Computed values

Crystal	Symmetry	Case	experiment	Functional	Remark	Result
wurtzite SiC	-	started as wurtzite	band gap = 3.33 eV (2H, indirect)	optB88-vdW	-	theoretical energy band gap 2.54 eV
monoclinic TiO	-	-3% biaxial strain in the (001) plane	-	TPSS	doubtful: the average over energy may be far from the value at the Fermi level itself, and can even change the other way	D(E) averaged from about 0.2 eV below to about 0.2 eV above E_F 0.351 states/eV per atom
As2SeS2	-	two-dimensional crystal, -1% biaxial strain in its plane	-	DFT-HSE06	-	theoretical energy band gap 2.89 eV
ScIn2AlO6	R3	-	-	DFT-HSE06	-	theoretical E_g^dir 4.671 eV
Ni6CSi2	P-62m	-	-	WC	-	D(E) averaged from about 0.2 eV below to about 0.2 eV above E_F 0.288 states/eV per atom
BaPbTi2O6	P4/mmm	-	-	rSCAN	-	theoretical energy band gap 2.21 eV
Hf5ZrCN5	Cm	-0.8% uniaxial strain along [001]	-	DFT-PBEsol	-	mean atomic volume 11.6 Å^3/atom
AuGaSSe	Cm	-	-	PBE+D4	doubtful	D(E) averaged from about 0.2 eV below to about 0.2 eV above E_F 0.136 states/eV per atom
orthorhombic SiSe2	-	-1.5% biaxial strain in the (001) plane	-	r2SCAN+D3(BJ)	-	electron band mass 0.62 mₑ
PdNi	Imma	-	-	SevenNet-l3i5 (machine-learned potential)	-	ΔH_f 0.05 eV/atom
Zn2SeTe	R3m	+1% uniaxial strain along [0001]	-	DFT-r2SCAN	-	lattice constant a 4.161 Å; lattice parameter c 20.60 Å; density 5.442 g cm⁻³; average nearest-neighbour interatomic distance 2.510 Å; shortest Se nearest-neighbour distance 2.461 Å; longest Se–neighbour distance in the first coordination sphere 2.521 Å
AlB2-type YB2	P6/mmm	+2.4% biaxial strain in the (0001) plane	-	DFT-PBEsol	-	lowest ω_opt(Γ) (< 0 if imaginary) 347.3 cm^-1
PdRuSi	P-62m	-	-	DFT-r2SCAN	-	net magnetic moment μ 0.19 μB/atom
CuInSi2O6	C2/c	-	-	DFT-PBEsol	-	theoretical E_g^dir 1.447 eV
GaNbO4	Cmmm	-	-	DFT-PBE	-	longest O–neighbour distance in the first coordination sphere 2.100 Å
Sr2RuPbO6	I4/m	-	-	DFT-r2SCAN	doubtful: it includes the strain energy of another functional's geometry	ΔH_f -2.00 eV/atom
K4Cl3Br	R-3m	+3% biaxial strain in the (0001) plane, other dimensions held	-	PET-MAD-S 1.6 (machine-learned potential)	-	strain energy 6.781 meV per atom; half-trace of the in-plane stress tensor (compression negative) 1.050 GPa
TiO2	P6_222	-	TiO2 (P42/mnm): volume = 10.41 Å³/atom (diffraction)	DFT-r2SCAN	-	mean atomic volume 19.8 Å^3/atom
ordered Hf0.5Zr0.5O2	P-4m2	-1% biaxial strain in the (001) plane	-	GW (G0W0 from LDA)	-	theoretical E_g^dir 6.240 eV
La2RuAlO6	Fm-3m	-	-	MACE-MPA-0 (machine-learned potential)	without LO-TO splitting	ω_max(Γ) 712 cm^-1
Pb3Si3CGe5	P3m1	on the lattice of Sn3Si3CGe5	-	DFT (LDA)	-	D(E) averaged from about 0.4 eV below to about 0.4 eV above E_F 0.168 states/eV per atom
TiAlN2	P3m1	-	-	DFT-PBEsol	-	net magnetic moment μ 0.04 μB/atom
Cr2Fe2C	P4/mmm	-1% uniaxial strain along [001]	-	rev-vdW-DF2	doubtful: the average over energy may be far from the value at the Fermi level itself, and can even change the other way	D(E) averaged from about 0.2 eV below to about 0.2 eV above E_F 0.917 states/eV per atom
ScBi2AlO6	R3	-	-	DFT-PBEsol	-	mean atomic volume 13.0 Å^3/atom
TaNbSb2O10	Pm	-	-	MACE-MPA-0+D3(BJ) (machine-learned potential)	-	mean atomic volume 14.1 Å^3/atom
Zr2SiN4	I-42d	-	-	DFT-PBEsol	-	hole effective mass (harmonic mean over directions) 1.055 mₑ
CeO2	I4_1/amd	-	CeO2 (cubic, Fm-3m): static permittivity = 26	DFT-PBE	-	static dielectric constant κ 23.3
1T-TaSe2	P-3m1	-3% biaxial strain in the (0001) plane	-	PBE+D3(BJ)	-	lowest ω_opt(Γ) (< 0 if imaginary) 157.3 cm^-1
GaAl2N3	Cm	-	-	DFT-PBE	-	lattice constant a 11.58 Å; lattice parameter b 3.157 Å; lattice parameter c 7.477 Å; density 4.166 g cm⁻³; average nearest-neighbour interatomic distance 1.913 Å; lattice angle β of the conventional cell 104.9 degrees
Sn4S5Se3	P3m1	+1.6% biaxial strain in the (0001) plane	unstrained SnS1.25Se0.75 (alloy, P-3m1): optical gap = 1.71 eV (300 K, piezoreflectance)	PBE+D3(BJ)	-	theoretical energy band gap 0.58 eV
Pt2Al3	P-3m1	at 16 GPa	-	rVV10	-	D(E) averaged from about 0.2 eV below to about 0.2 eV above E_F 0.165 states/eV per atom
ordered W0.75Mo0.25O3	I4mm	at 6 GPa	-	RPBE	doubtful: the gap is so narrow that the bands may be inverted	hole effective mass (harmonic mean over directions) 1.642 mₑ